DFT results

La3InSn2 (Pnma) was studied in DFT-r2SCAN, where its average volume per atom equals 32.6 Å^3/atom.
Within DFT-r2SCAN, PaK₂Si₃O₉ (P6₃/m, no. 176) is found to have an average volume per atom of 15.4 Å^3/atom.
RhErGe (Pnma, no. 62) was studied in DFT-r2SCAN, where its average volume per atom equals 18.2 Å^3/atom.
Within DFT-r2SCAN, PdK₂F₅ (P4/mmm, no. 123) is found to have an average volume per atom of 17.7 Å^3/atom.
CrSbP₂O₈ (P2₁/m, no. 11) was studied in r2SCAN+U, where its average volume per atom equals 12.6 Å^3/atom.
Within DFT-r2SCAN, Sc4Hf2Zr (Immm) is found to have an average volume per atom of 23.7 Å^3/atom.
Within r2SCAN+rVV10, Dy₂RbCl₇ (Pnma, no. 62) is found to have an average volume per atom of 27.3 Å^3/atom. In experiments on Dy2RbCl7 (Pnma), the volume is 28.30 Å³/atom (diffraction).
Within DFT-r2SCAN, ZrNi2 (Cmcm) is found to have an average volume per atom of 14.2 Å^3/atom. Measurements on ZrNi2 (Fd-3m) find a volume of 13.78 Å³/atom (diffraction).
Rb2LiDyCl6 (P21/c) was studied in r2SCAN+rVV10, where its average volume per atom equals 26.8 Å^3/atom.
Within r2SCAN+rVV10, RhBa₆Te₂I₃ (C2/m, no. 12) is found to have an average volume per atom of 41.6 Å^3/atom.
Zn₄Au₃Cu (R3̄m, no. 166) was studied in DFT-r2SCAN, where its average volume per atom equals 14.9 Å^3/atom.
Ga₂FeZr₃Hf₃ (P6̄2m, no. 189) was studied in DFT-r2SCAN, where its average volume per atom equals 19.6 Å^3/atom.